SnCaO3 (No. 148), substitutional Se impurity at the O site, 1 in every 24 substituted | GW (G₀W₀@HSE06) | calculated largest gap near EF: 4.802 eV | calculated gap between the highest occupied and lowest unoccupied levels: 4.802 eV [observed: undoped SnCaO3 (R-3): band gap 4.4 eV (powder, optical absorption)]
VScO3 (No. 62) | LC-ωPBE (remark: doubtful) | calculated largest gap near EF: 8.394 eV
CuTl2AsO4 (No. 4), neutral Tl-site vacancy (4-fold site), periodic cell with 32 atoms | HSE06 | calculated largest gap near EF: 2.313 eV | calculated gap between the highest occupied and lowest unoccupied levels: 0.398 eV | net magnetic moment of the simulation cell (spin only): 1 μ_B | maximum atom-resolved spin moment: 0.399 μ_B
Mg3Cd2Zn3O8 (Cm), neutral Zn vacancy (site 3 of 3), 32-atom cell | HSE06 (remark: doubtful) | calculated largest gap near EF: 1.055 eV
Cd4OF6 (No. 137), neutral F-site vacancy (site 1 of 2), periodic cell with 44 atoms | r2SCAN | calculated largest gap near EF: 2.233 eV | calculated gap between the highest occupied and lowest unoccupied levels: 0.000 eV
FeCl3 (No. 1), substitutional Zn impurity at the Fe site (site 1 of 2), 1 in every 8 substituted | DD-r²SCANH | calculated largest gap near EF: 2.782 eV | calculated gap between the highest occupied and lowest unoccupied levels: 1.016 eV | net magnetic moment of the simulation cell (spin only): 4 μ_B | maximum atom-resolved spin moment: 4.038 μ_B
Tl2PdBr4 (P4/mmm), neutral Tl-on-Pd antisite, 28-atom cell | r²SCAN0 (remark: doubtful) | calculated largest gap near EF: 1.610 eV
scheelite-type MoBaO4, substitutional Zr impurity at the Mo site, 1 in every 4 substituted | DD-RSH-CAM (remark: doubtful) | calculated largest gap near EF: 4.630 eV [observed: undoped MoBaO4 (scheelite, I41/a): optical gap 4.47 eV (powder, ball-milled 30 min at 850 rpm, crystallite size 27 nm, UV-Vis absorption)]
AlGa3N3P (No. 160), substitutional C impurity at the N site, 1 in every 12 substituted | HSE06 (remark: doubtful) | calculated largest gap near EF: 0.729 eV
AgInPtO4 (Imma), Au substituting for Ag, 1 in 4 | r2SCAN | calculated largest gap near EF: 0.844 eV | calculated gap between the highest occupied and lowest unoccupied levels: 0.844 eV
TlCsI4 (No. 14), substitutional Cl impurity at the I site (3-fold site), 1 in every 16 substituted | LDA | calculated largest gap near EF: 1.607 eV | calculated gap between the highest occupied and lowest unoccupied levels: 1.020 eV
cotunnite HfO2 (Pnma), Cu substituting for Hf, 25% Cu | HSE06 | calculated largest gap near EF: 3.305 eV | calculated gap between the highest occupied and lowest unoccupied levels: 0.366 eV | net magnetic moment of the simulation cell (spin only): 1 μ_B | maximum atom-resolved spin moment: 0.664 μ_B [observed: undoped HfO2 (monoclinic, P21/c): band gap 6.0 eV (approximate)]
MoS2Cl3 (P21/c) | LDA | calculated largest gap near EF: 1.296 eV | calculated gap between the highest occupied and lowest unoccupied levels: 1.296 eV
Ba2GeAs2 (No. 14), substitutional Sb impurity at the As site (site 2 of 2), 1 in every 16 substituted | mTASK | calculated largest gap near EF: 0.990 eV | calculated gap between the highest occupied and lowest unoccupied levels: 0.990 eV
CrCaF5 (No. 15) | HSE06 | calculated largest gap near EF: 4.668 eV | calculated gap between the highest occupied and lowest unoccupied levels: 4.668 eV | maximum atom-resolved spin moment: 2.550 μ_B
AgCu2PS4 (Pmn21), Hf substituting for Cu, 25% Hf | HSE06 | calculated largest gap near EF: 1.392 eV | calculated gap between the highest occupied and lowest unoccupied levels: 0.000 eV